DFT results

Within HLE16, monoclinic C6H4BrNO in P21 (remark: doubtful) is found to have a hole mass (harmonic mean over directions) of 5.276 m_e.
Within LDA, Al4SiC4 in P63mc (+2% uniaxial strain along [0001]) is found to have a calculated smallest direct gap of 1.783 eV. In experiments on unstrained Al4SiC4 (hexagonal wurtzite-type Al4SiC4, P63mc), the smallest direct gap is 3.2 eV (phase modulated spectroscopic ellipsometry).
NiCu10Al3 in P3m1 (at 16 GPa) was studied in PBEsol, where its volume equals 11.0 Å³ per atom.
orthorhombic Ag4Au in Immm was studied in HSE06, where its calculated band gap equals 0.00 eV.